Computed values

BaSnF₄ (P4/nmm, #129) / r²SCAN+rVV10 / volume 17 Å³ per atom
BaPbMn₂O₆ (P6₃/mmc, #194) / DFT (PBE) / volume 13 Å³ per atom
LaMgPtIn₃ (Cmcm, #63) / DFT (r2SCAN) / volume 24 Å³ per atom
Fe₅(OH)₂F₈ (Cm, #8) / r²SCAN+U / volume 11 Å³ per atom
Cr₄SiB₄ (Immm, #71) / DFT (PBE) / volume 9 Å³ per atom
Si₅As₃H (P-3m1, #164) / r²SCAN+rVV10 / volume 21 Å³ per atom
S2O3F4 (P1) / r²SCAN+D4 / volume 14 Å³ per atom
Mn5N3 (I4/mmm) / DFT (r2SCAN) / volume 11 Å³ per atom
IrCuGe (Fdd2, #43) / DFT (r2SCAN) / volume 13 Å³ per atom
LiTaNb₂N₄ (Pnnm, #58) / DFT (r2SCAN) / volume 10 Å³ per atom
AgNO₃ (R-3c, #167) / hybrid DFT (HSE06) / volume 14 Å³ per atom; vs experiment: AgNO3 (Pbca): volume = 12.97 Å³/atom (diffraction)
Tl₂ThCl₆ (P312, #149) / r²SCAN+rVV10 / volume 33 Å³ per atom